According to MACE-MPA-0+D3(BJ) (machine-learned potential), argutite (GeO$_2$) has a bulk modulus of 215 GPa. In experiments on it, the bulk modulus is 265 GPa (rutile).
According to PET-OMAD-S (machine-learned potential), NbC (niobium carbide) (space group Fm$\bar{3}$m) (in the unit cell of HfC) has a bulk modulus of 191 GPa. As measured, NbC (Fm-3m) has a bulk modulus of 281 GPa (powder, synchrotron X-ray diffraction in a diamond anvil cell to 38 GPa).
According to r²SCAN, cubic PbCsCl$_3$ has a directional harmonic mean hole mass ⟨1/m$_h$*⟩⁻¹ of 0.215 m_e.
At the GFN1-xTB (tight binding) level, ordered Si$_{0.1}$Ge$_{0.9}$ (space group Imm2) shows a θ$_D$^el of 313.4 K.
According to RPBE, ordered Mg$_{0.5}$Zn$_{0.25}$Cd$_{0.25}$O (space group P$\bar{4}$m2) (uniaxial strain ∥ [110]: +2%, transverse dimensions constant) has a strain energy E$_s$ of 2.154 meV/atom and a σ (uniaxial, tension positive) of 2.522 GPa.
According to revTPSS, 3C-SiC (space group F-43m) has a ΔH$_f$ of -0.4 eV atom⁻¹. Experiment gives it a formation enthalpy of -62.7 kJ/mol, or -0.325 eV/atom (3C, 298 K).
At the GGA-PBEsol level, LaAsIn$_2$O$_6$ (space group P$\bar{3}$m1) shows an electron band mass of 1.10 m_e.
According to PBE+U, BaGd2B18 (space group P4/mmm) has a magnetic moment per atom of 0.0 Bohr magnetons per atom.
At the GGA-PBE level, Tb4CoSb9 (space group C2/m) shows an a of 23.72 Å, a length of lattice vector b of 4.106 Å, a c-axis lattice parameter of 15.30 Å and a β (conventional cell) of 97.70 degrees.
At the GGA-PBE level, PbAgOF (space group P4/nmm) (remark: doubtful) shows a directional harmonic mean hole mass ⟨1/m$_h$*⟩⁻¹ of 1.407 m_e.
At the rev-vdW-DF2 level, CdCl2-type NiCl$_2$ (-1% biaxial strain parallel to (0001)) shows a magnetic moment per atom of 0.7 Bohr magnetons per atom.
At the LDA level, Al$_3$BAs$_4$ (space group R3m) shows a calculated minimum vertical band gap of 0.431 eV.